{"compound": "TiNbO4 (100) surface", "space_group": "Cmmm", "system": "9.9-Å-thick slab", "method": "LDA", "calculated electronic band gap [eV]": 0.0}
{"compound": "cubic rubidium hexabromostannate", "system": "Te_{Br} center, Te doping level: 4.17%", "method": "HSE03", "calculated HOMO-LUMO energy gap ΔEHL [eV]": 0.801, "net magnetic moment of the simulation cell (spin only) [Bohr magnetons]": 1, "highest spin moment of any atom [Bohr magnetons]": 0.489}
{"compound": "alumina (11-20) surface", "space_group": "R3m", "system": "6.0-Å-thick slab", "method": "LDA", "calculated electronic band gap [eV]": 4.0, "measured": "bulk Al2O3 (α (corundum), R-3c): band gap = 9.0 eV (approximate value)"}
{"compound": "MnFe", "space_group": "Pm-3m", "system": "Zn_{Mn} center, Zn doping level: 12.5%", "method": "LDA", "lattice parameter a [Å]": 2.746, "mean dopant–neighbour distance over the 8 closest atoms [Å]": 2.420, "ΔV_atom/V_atom [%]": 0.460}
{"compound": "wurtzite cadmium sulfide (10-10) surface", "system": "3.6-Å-thick slab", "method": "PBE", "ionization energy [eV]": 5.8, "measured": "CdS (P63mc): ionisation energy = 7.21 eV"}
{"compound": "Zn4SSe3 (11-20) surface", "space_group": "R3m", "system": "5.9-Å-thick slab", "method": "PBEsol", "calculated electronic band gap [eV]": 2.0}
{"compound": "Mg3Ni3As4", "space_group": "R3m", "system": "Al substituting for Mg, 1 in 9", "method": "PBE", "remark": "doubtful: it includes the strain energy of another functional's geometry", "substitution energy [eV]": 0.7}
{"compound": "CsKAgSbCl6", "space_group": "F-43m", "method": "PBEsol", "harmonic mean of the directional hole effective masses [m0]": 0.414}
{"compound": "Al2Cu", "space_group": "P-3m1", "method": "PBE", "volume [Å^3/atom]": 15, "measured": "Al2Cu (I4/mcm): volume = 14.96 Å³/atom (diffraction)"}
{"compound": "BiSbSe2Te", "space_group": "R3m", "system": "freestanding sheet, 2L", "method": "SCAN", "ionization energy [eV]": 5.5}
{"compound": "MnGaGe (001) surface", "space_group": "P4/nmm", "system": "5.9-Å-thick slab", "method": "PBE", "electron work function [eV]": 4.7}
{"compound": "Zn2SiGeN4", "space_group": "P21", "method": "PBE", "highest Gamma-point phonon wavenumber of the calculated cell [1/cm]": 831.7, "mixing enthalpy with respect to P21/c ZnGeN2 and P21/c ZnSiN2 [meV atom⁻¹]": 2.793}
{"compound": "tetragonal SiS2", "space_group": "I-42d", "system": "(110) surface, 14.0 Å film", "method": "PBEsol", "remark": "doubtful: it includes the strain energy of another functional's geometry", "surface energy [J/m²]": 0.8}
{"compound": "Si2GeSn (11-20) surface", "space_group": "P3m1", "system": "film thickness: 4.1 Å, termination: H", "method": "HSEsol", "calculated electronic band gap [eV]": 3.2}
{"compound": "AlBN2 (010) surface", "space_group": "Cm", "system": "5.3-Å-thick slab", "method": "HSE06@PBE", "calculated lowest direct band-gap energy E_dir [eV]": 3.345}
{"compound": "2H-molybdenum ditelluride", "system": "I_{Te} center, 1/16 substitution", "method": "revTPSS", "calculated largest gap near EF [eV]": 0.596, "calculated HOMO-LUMO energy gap ΔEHL [eV]": 0.000, "measured": "undoped MoTe2 (2H, P63/mmc): band gap = 1.0 eV"}
{"compound": "SnSi5C6", "space_group": "P3m1", "method": "RPBE+D3", "calculated largest gap near EF [eV]": 0.813, "calculated HOMO-LUMO energy gap ΔEHL [eV]": 0.813}
{"compound": "MgZnO2 (11-20) surface", "space_group": "P3m1", "system": "9.9-Å-thick slab", "method": "rigid-ion Morse (force field)", "surface energy [J/m²]": 1.3}
{"compound": "In2GaAl2P5 (010) surface", "space_group": "Cm", "system": "6.0-Å-thick slab", "method": "WC", "electron affinity χ [eV]": 4.9}
{"compound": "arsenic triiodide", "space_group": "P-31m", "system": "freestanding sheet, 4L", "method": "PBE+D3(BJ)", "calculated lowest direct band-gap energy E_dir [eV]": 2.046}
{"compound": "anatase hafnium oxide (110) surface", "system": "7.0-Å-thick slab", "method": "PBEsol", "calculated electronic band gap [eV]": 3.4, "measured": "HfO2 (phase not stated): band gap = 6.0 eV (gate oxide)"}
{"compound": "orthorhombic GeS", "space_group": "Pnma", "system": "sheet, 1 layer", "method": "rev-vdW-DF2", "mean distance to the closest neighbouring atom [Å]": 2.415, "geometric thickness (center to center of the outermost atoms) [Å]": 2.592, "lattice parameter a [Å]": 3.671, "lattice parameter b [Å]": 4.330}
{"compound": "Sc6In2CN", "space_group": "Fm-3m", "method": "r2SCAN", "volume [Å^3/atom]": 18}
{"compound": "InScO3", "space_group": "C2/m", "method": "PBEsol", "volume [Å^3/atom]": 13}
{"compound": "FePd", "space_group": "R-3m", "system": "(11-20) surface, 5.4 Å film", "method": "PBE", "magnetic moment per atom [μB/atom]": 1.7}
{"compound": "Li2AgCl3 (010) surface", "space_group": "Immm", "system": "10.5-Å-thick slab", "method": "PBEsol", "mean distance to the closest neighbouring atom [Å]": 2.526, "film thickness (nucleus to nucleus) [Å]": 8.053, "separation of the closest pair of atoms [Å]": 2.416}
{"compound": "MgZn2O3", "space_group": "Pmm2", "system": "neutral Zn vacancy (site 1 of 3), 24-atom cell, from the pure elements", "method": "r2SCAN", "E_f [eV]": 6.2}
{"compound": "Na3VO4", "space_group": "I-42m", "system": "Sn substituting for V, 1 in 4", "method": "r²SCAN+D3(BJ)-ATM", "net magnetic moment of the simulation cell (spin only) [Bohr magnetons]": 0.981, "highest spin moment of any atom [Bohr magnetons]": 0.200}
{"compound": "alpha-cristobalite germanium dioxide (100) surface", "system": "5.0-Å-thick slab", "method": "PBE", "ionization energy [eV]": 8.4}
{"compound": "BiSeCl", "space_group": "Pnma", "method": "MACE-MPA-0 (machine-learned potential)", "volume [Å^3/atom]": 33}
{"compound": "Si5CGe4", "space_group": "Imm2", "method": "LDA", "calculated HOMO-LUMO energy gap ΔEHL [eV]": 0.000}
{"compound": "TaW (010) surface", "space_group": "Cmmm", "system": "9.2-Å-thick slab", "method": "PET-OMAD-S (machine-learned potential)", "surface energy [J/m²]": 3.0}